DFT results

With PET-OMat-S (machine-learned potential), we obtain for NaAgLiSb (P63mc) ((0001) biaxial strain, ε = -0.5%) a volume per atom of 22.3 Å^3/atom.
With rVV10, we obtain for MoO3-II (P21/m) (+4.5% biaxial strain in the (001) plane) a volume per atom of 13.3 Å^3/atom. Measurements on unstrained MoO3 (Pnma) find a volume of 12.68 Å³/atom (293 K, diffraction).
With HISS+SOC, we obtain for Sc6BiAs2Se3 (C2/m) a volume per atom of 21.2 Å^3/atom.
Calculations on CsHgF (P4/nmm) with GGA-PBEsol yield a volume per atom of 28.1 Å^3/atom.